Simulation summary

## RbFe2F7 (space group Ima2)
r2SCAN+U results
largest atomic moment: 4.03 μB
magnetisation: 0.00 T
lead of parallel spins over the best other order: -111 meV per magnetic atom

## CuBr2 (space group No. 14)
r2SCAN+D4 results
largest atomic moment: 0.49 μB
magnetisation: 0.00 T
lead of parallel spins over the best other order: -7 meV per magnetic atom
observed: CuBr2 (C2/m): ordered moment 0.39 μB (for Cu, at 1.8 K, by neutron diffraction, on a powder)

## Sr2GaOsO6 (space group No. 123)
hybrid DFT (HSE06) results
largest atomic moment: 1.31 μB
magnetisation: 0.00 T
lead of parallel spins over the best other order: -167 meV per magnetic atom

## Cr2CF2 (space group No. 186)
r2SCAN+rVV10 results
largest atomic moment: 2.45 μB
magnetisation: 0.00 T